Computed values

crystal  symmetry  case  theory  result  expt.
Ge3Sb6SeS2Te9  -  sheet  HSE06 hybrid DFT  calculated bandgap 0.45 eV  -
TiHfGe2Te8  Cm  sheet, thickness of 2 layers  rVV10  average nearest-neighbor distance ⟨dNN⟩ 2.768 Å; vertical distance between the top and bottom atoms 15.47 Å; average interlayer spacing 8.114 Å  -
NbCl4  C2/m  -  r2SCAN+D3(BJ)-ATM  atomic volume 24.8 Å³ per atom  volume = 24.57 Å³/atom (diffraction)
SnZr2SiO8(100)  I-4m2  film 10.2 angstroms in thickness  HSE06@PBE  calculated bandgap 4.30 eV  -